NbSiC2 (R3m), +1.8% shear strain between [11-20] and [1-100] by SevenNet-l3i5 (machine-learned potential) → ΔE vs. the undeformed cell 1.139 meV per atom, shearing stress 1.635 GPa
Cd2ZnTe3 (Imm2, #44) by PET-OMAD-S+D3(BJ) (machine-learned potential) → Hill shear modulus 16.29 GPa, VRH-averaged elastic modulus E 43.88 GPa, Poisson's ratio from the Hill-averaged bulk and shear moduli 0.347, longitudinal sound velocity vl (polycrystalline) 3.390 km/s, transverse elastic wave velocity in the polycrystal 1.642 km/s, elastic-constant Debye temperature TD 175.2 K
hafnium zirconate (HfZrO4) (Pmmn, #59), -2% (001) biaxial strain by HSE06@PBE → computed bandgap 6.36 eV
CoNiGeSi (Pmm2, #25), uniaxial strain ε = +1.6% along [001] by WC → mean density of states in a window of roughly ±0.2 eV centred on EF 0.522 states/eV per atom, mean carrier speed at the Fermi energy 3.126 10⁵ m/s
SbGa2P2As (Imm2, #44) by MS2 → mean density of states in a window of roughly ±0.2 eV centred on EF 0.132 states/eV per atom
AgCuO (Cmme, #67), at 10 GPa by PET-OMAD-S (machine-learned potential) (remark: without LO-TO splitting) → top zone-centre optical mode 648 1/cm
CuMnSeTe (Cm, #8) by PBEsol → computed bandgap 0.00 eV
ZrMoN2 (R-3m, #166), -0.75% (10-10) biaxial strain by PET-OMat-S (machine-learned potential) → ΔE vs. the undeformed cell 1.082 meV per atom, mean in-plane stress (negative in compression) -2.075 GPa
Sr2TaSnO6 (P4/mmm, #123), at 2.5 GPa by PET-OMAD-S (machine-learned potential) → volume 13.1 A^3/atom
Ge3Si7 (R3m), +2% biaxial strain in the (0001) plane by Tersoff (force field) → volume 21.4 A^3/atom
praseodymium cuprate (Pr2CuO4) (I4/mmm, #139) by PBEsol (remark: doubtful: the cells may be in different spin or electronic states, so their differences needn't come from the stated change) → mean density of states in a window of roughly ±0.2 eV centred on EF 1.935 states/eV per atom, spin polarisation near the Fermi level 96.32 %
Sc2InN3 (P-3m1, #164), at 1.5 GPa by PBE → computed bandgap 1.03 eV
orthorhombic perovskite strontium zirconium trioxide (Pnma, #62), +2.25% biaxial strain parallel to (001), zero out-of-plane strain by PBEsol (remark: doubtful) → ΔE vs. the undeformed cell 14.69 meV per atom
KC8 (P6/mmm), on the lattice of RbC8 by PBEsol → computed bandgap 0.00 eV [lab value: unstrained KC8 (Fddd): band gap 0 eV (a metal, no gap)]
Ca2TiPtO6 (C2/m), -0.5% biaxial strain in the (010) plane by PBEsol → d_max from Ti to its first coordination shell 2.014 Å, (010) out-of-plane strain 0.219 %
Hf4ZrCN4 (R3m, #160), uniaxial strain ε = +1.2% along [1-100] by PBEsol → mean density of states in a window of roughly ±0.2 eV centred on EF 0.304 states/eV per atom
CdZn4Te5 (I-4m2, #119) by HSE06 → computed bandgap 1.80 eV
CsMnVF6 (Imma, #74) by PBE+U → largest on-site spin moment 4.670 μB
YAl2N3 (P3m1) by PBE → crystallographic density Dx 3.922 g cm⁻³, average nearest-neighbour interatomic distance 1.960 Å, lattice constant a 3.296 Å, c-axis length 8.321 Å, ⟨d⟩ from the Y site to its 4 NNs 2.196 Å
La2Cl3I3 (Amm2, #38), uniaxial strain ε = -1.5% along [100] by PBE+D3(BJ) → static dielectric constant κ 10.9
HfZrTi2S8 (C2/m, #12) by PET-OMAD-S (machine-learned potential) → volume 20.4 A^3/atom
calcium zirconium trioxide (CaZrO3) (P4mm, #99) by MACE-MPA-0 (machine-learned potential) (remark: doubtful: it relaxed to a cell whose proportions differ from the given one's by over 8%) → lowest zone-centre optic mode frequency (negative when imaginary) 53.99 1/cm
HfTiBr8 (P2, #3) by PBE+D3(BJ) → crystallographic density Dx 4.667 g cm⁻³, average nearest-neighbour interatomic distance 2.478 Å, lattice constant a 6.393 Å, unit-cell edge length b 7.706 Å, c-axis length 6.569 Å, ∠(a, c) of the conventional cell 107.9 degrees
Ti3Si3N8 (R3, #146) by PET-OMat-S (machine-learned potential) (remark: without LO-TO splitting) → top zone-centre optical mode 855 1/cm
Cd4Se3Te (P3m1, #156), -2.4% (0001) biaxial strain by PBE → ΔE vs. the undeformed cell 9.071 meV per atom, mean in-plane stress (negative in compression) -1.799 GPa
PtNi5 (P2/m, #10) by MACE-MPA-0 (machine-learned potential) (remark: without LO-TO splitting) → top zone-centre optical mode 268 1/cm
HgZnTe2 (R3m), +3% biaxial strain in the (0001) plane by PBEsol → (0001) out-of-plane strain -2.125 %
TaCu (Pm-3m, #221) by LAK → computed bandgap 0.00 eV
inverse trirutile Mn2TeO6 (P4_2/mnm, #136), -3% uniaxial deformation along [110], cell otherwise fixed by PBEsol → average nearest-neighbour interatomic distance 1.911 Å, d_min(Mn–first shell) 1.883 Å, d_max from Mn to its first coordination shell 1.951 Å
magnesium diselenite (MgSe2O5) (C2/c, #15) by SevenNet-l3i5 (machine-learned potential) → bulk modulus B 38 GPa
KLiBi2O6 (R32, #155), at 12 GPa by PBE0@PBE → computed bandgap 1.96 eV
Sr2MgB2Se6 (C2/m, #12) by SevenNet-l3i5 (machine-learned potential) (remark: without LO-TO splitting) → top zone-centre optical mode 759 1/cm